Simulation summary

DFT (PBEsol) predicts that orthorhombic Fe6 Mn5 Ni1 (space group Immm, No. 71) (remark: doubtful) has an atomic volume of 10.4 Å3/atom.
rVV10 gives C3H6N10O3 (space group P1) an atomic volume of 9.3 Å3/atom. When it is measured, the volume is 9.53 Å³/atom (296 K, diffraction).
DFT-LDA gives tetragonal Fe2 Ni4 Pd1 Pt1 (space group P4/mmm, No. 123) an atomic volume of 11.5 Å3/atom.
r2SCAN meta-GGA gives TiAl7 (space group Fm-3m) (-1% biaxial strain in the (001) plane) an atomic volume of 15.7 Å3/atom.